Computed values

germanium selenide, two-dimensional crystal, -0.8% uniaxial strain in its plane, at right angles to a shortest lattice vector by PBEsol -> calculated band-gap energy 2.21 eV
tantalum disulfide, two-dimensional crystal by r2SCAN -> D(E) averaged from about 0.2 eV below to about 0.2 eV above E<sub>F</sub> 0.740 states/eV per atom
Cd<sub>3</sub>SeTe<sub>2</sub> (space group I-4m2) by PBEsol -> average volume per atom 32.1 Å³ per atom
Sn<sub>6</sub>GeSi<sub>3</sub> (space group Cm) by SevenNet-0 (machine-learned potential) -> G<sub>VRH</sub> 15.19 GPa, isotropic Young's modulus in the Voigt–Reuss–Hill (VRH) scheme 41.42 GPa, Poisson's ratio (Voigt–Reuss–Hill average) 0.363, empirically estimated Vickers hardness 2.294 GPa, longitudinal sound speed in the polycrystalline material 3.804 km s⁻¹, S-wave velocity of the polycrystalline material 1.765 km s⁻¹
EuNi5P3 (space group Cmcm) by PBE+U -> calculated gap between occupied and unoccupied bands at the sampled k-points (may overestimate the band gap, reported as 0 below 0.1 eV) 0.00 eV
BiScSTe2, sheet by PBE -> calculated band-gap energy 0.88 eV
GeSc2Se2Te2 (space group Pmm2) by SevenNet-0 (machine-learned potential) -> average volume per atom 26.8 Å³ per atom
PdNiSi (space group F-43m) by r2SCAN -> D(E) averaged from about 0.2 eV below to about 0.2 eV above E<sub>F</sub> 0.585 states/eV per atom, average electron speed at the Fermi level 6.970 10⁵ m/s
MgAl (space group P-6m2) by MACE-MPA-0 (machine-learned potential) -> G<sub>VRH</sub> 19.70 GPa, isotropic Young's modulus in the Voigt–Reuss–Hill (VRH) scheme 52.53 GPa, total energy with respect to the CuPt structure type 6.38 meV atom⁻¹, Poisson's ratio (Voigt–Reuss–Hill average) 0.333, longitudinal sound speed in the polycrystalline material 6.040 km s⁻¹, S-wave velocity of the polycrystalline material 3.020 km s⁻¹
cubic barium ruthenate, at 6 GPa by optB86b-vdW -> D(E) averaged from about 0.2 eV below to about 0.2 eV above E<sub>F</sub> 0.691 states/eV per atom, spin polarization around the Fermi energy 1.20 %, highest spin moment of any atom 0.731 μB
Hf<sub>4</sub>PdCd (space group C2/m), -2% uniaxial strain along [010] by PBE -> D(E) averaged from about 0.2 eV below to about 0.2 eV above E<sub>F</sub> 0.481 states/eV per atom, strain energy E<sub>s</sub> 3.016 meV atom⁻¹, uniaxial normal stress (compression negative) -2.576 GPa
Pb2FeTaO6 (space group P4/mmm), +1.6% biaxial strain in the (001) plane by PBEsol (remark: not the ground state) -> average volume per atom 12.6 Å³ per atom
PbCu2 (space group I4/mmm) by r2SCAN -> E<sub>f</sub> 0.30 eV/atom
Au<sub>2</sub>Hf<sub>2</sub>MnF<sub>14</sub> (space group C2/m) by PBE+U -> a-axis lattice constant 9.217 Å, unit-cell edge length b 6.694 Å, lattice constant c 9.689 Å, ∠(a, c) of the conventional cell 90.40 degrees
BaSrTi2O6 (space group Pm), -0.8% biaxial strain in the (100) plane by vdW-DF-cx (remark: doubtful) -> directional harmonic mean hole mass ⟨1/m<sub>h</sub>*⟩⁻¹ 1.152 m_e
HfScW<sub>2</sub>Mo<sub>2</sub> (space group Imm2) by LDA -> D(E) averaged from about 0.2 eV below to about 0.2 eV above E<sub>F</sub> 0.684 states/eV per atom
Ta2O5 (space group Pbam), +2.4% biaxial strain in the (010) plane by r2SCAN (remark: doubtful) -> directional harmonic mean hole mass ⟨1/m<sub>h</sub>*⟩⁻¹ 5.284 m_e
TiWO4 (space group Cmmm), -1.2% biaxial strain in the (001) plane by CHGNet 0.3.0 (machine-learned potential) (remark: doubtful: it relaxed to a cell whose proportions differ from the given one's by over 8%) -> strain energy E<sub>s</sub> 1.184 meV atom⁻¹, avg. in-plane stress (+ = tension) -1.754 GPa
TiReS<sub>2</sub>Se<sub>2</sub> (space group Pm), +1% biaxial strain in the (001) plane by PBE+D3(BJ) -> largest Ti–ligand distance in the first coordination shell 2.561 Å, relative change in the (001) interplanar spacing -0.744 %
TiSnS<sub>4</sub> (space group Imma) by SevenNet-l3i5 (machine-learned potential) -> lowest zone-centre optic mode frequency (negative when imaginary) -48.99 1/cm
GaBAs2 (space group P3m1) by PBEsol -> average volume per atom 17.9 Å³ per atom
AlB<sub>2</sub>P<sub>2</sub>Sb (space group P3m1) by r2SCAN -> directional harmonic mean hole mass ⟨1/m<sub>h</sub>*⟩⁻¹ 0.279 m_e
Pb<sub>3</sub>Ti<sub>2</sub>SnO<sub>9</sub> (space group Cm), +4.5% shear strain between [001] and [010] by PBE (remark: doubtful) -> electron effective mass 1.20 m_e
Zn2STe (space group P3m1) by LDA -> calculated direct gap E<sub>g</sub>,dir 0.258 eV
A15 Ta3Si (space group Pm-3n), -3% uniaxial strain along [110] by PBE -> D(E) averaged from about 0.2 eV below to about 0.2 eV above E<sub>F</sub> 1.006 states/eV per atom, strain energy E<sub>s</sub> 9.136 meV atom⁻¹, uniaxial normal stress (compression negative) -6.009 GPa
ScB<sub>5</sub>N<sub>6</sub> (space group P-6m2) by PBE+D3(BJ) -> D(E) averaged from about 0.4 eV below to about 0.4 eV above E<sub>F</sub> 0.122 states/eV per atom
BaCaZr2O6 (space group Imm2) by PBEsol -> density 5.493 g/cm3, mean distance to the closest neighbouring atom 2.166 Å, a-axis lattice constant 5.846 Å, unit-cell edge length b 8.133 Å, lattice constant c 5.797 Å, minimum Zr–neighbor distance d<sub>min</sub> 2.070 Å
MgZn2O3 (space group P3m1), at 4 GPa by mBJ -> calculated band-gap energy 3.05 eV; vs observed: MgZn2O3 (alloy, P63mc): band gap 3.99 eV (film, optical transmission)
HfV3Si4 (space group Pm) by PET-OMAD-S (machine-learned potential) -> G<sub>VRH</sub> 99.14 GPa, isotropic Young's modulus in the Voigt–Reuss–Hill (VRH) scheme 248.4 GPa, Poisson's ratio (Voigt–Reuss–Hill average) 0.253, longitudinal sound speed in the polycrystalline material 6.716 km s⁻¹, S-wave velocity of the polycrystalline material 3.862 km s⁻¹, Debye characteristic temperature from elastic data 531.7 K
YSc<sub>3</sub>InN<sub>5</sub> (space group Cm), -1% biaxial strain in the (010) plane by PET-OMAD-S+D3(BJ) (machine-learned potential) -> average volume per atom 11.6 Å³ per atom
barium orthoplumbate (space group Pbam) by r2SCAN -> a-axis lattice constant 6.533 Å, unit-cell edge length b 10.64 Å, lattice constant c 3.605 Å, density 7.232 g/cm3, mean distance to the closest neighbouring atom 2.338 Å; vs observed: Ba2PbO4 (tetragonal, I4/mmm): density 7.34 g/cm³
Fe3Al (space group Fm-3m), at 12 GPa by PBE -> magnetic moment 1.42 μB per atom; vs observed: Fe3Al (Fm-3m) at ambient pressure: saturation moment per atom 1.3 μB